DFT results

In experiments on Th3N4 (R-3m), the volume is 16.94 Å³/atom (diffraction).
Task: estimate the r²SCAN+rVV10 result for Th3N4 (No. 166).
Answer: volume per atom 17 Å^3/atom

In experiments on TmZn (Pm-3m), the volume is 21.70 Å³/atom (diffraction).
Task: estimate the PBE0 result for TmZn (Pm-3m).
Answer: volume per atom 22 Å^3/atom